Computed values

| Formula | Space group | Theory | Calculated electronic band gap [eV] | observed |
|---|---|---|---|---|
| monoclinic NaMo3B8 | C2/m, no. 12 | r2SCAN | 0.0 | - |
| monoclinic Bi5CuMo4O20 | C2/c, no. 15 | HSE06 | 3.1 | - |
| orthorhombic ScVO4 | Pnma, no. 62 | HSE06 | 4.8 | ScVO4 (I41/amd): optical gap = 3.49 eV (77 K, lowest band of the luminescence excitation spectrum) |
| orthorhombic CaY3ZnGaSe8 | Pmn2_1, no. 31 | HSE06 | 2.8 | - |
| zircon-type LaVO4 | - | HSE06 | 4.6 | LaVO4 (monoclinic monazite, P21/c): band gap = 3.5 eV (powder) |
| monoclinic Ba3Cd4O7 | C2/m, no. 12 | HSE06 | 1.9 | - |
| monoclinic Ba3Ge2Si2Te | P2_1/m, no. 11 | DD-r²SCANH with spin-orbit coupling | 2.0 | - |
| trigonal Li2Sr2Sn2Te5 | P-3m1, no. 164 | G0W0 with spin-orbit coupling | 1.2 | - |
| Zr4Al3Pb2C5 | R3m | r2SCAN | 0.0 | - |
| Tc2Fe | I4/mmm | OFR2 | 0.0 | - |
| triclinic K5Tl(CN2)3 | P1, no. 1 | r2SCAN | 3.4 | - |
| Cs4Li4CrMo3O16 | P-43m | QSGW | 7.4 | - |
| tetragonal InAsS4 | I-4, no. 82 | HSE06+D3 | 3.0 | - |
| GeSi3 | R-3m | HSE06 | 1.0 | - |
| monoclinic Hf29RuN40 | C2/m, no. 12 | r2SCAN | 0.7 | - |
| monoclinic AgAlGeS4 | Pc, no. 7 | HSE06 | 3.3 | - |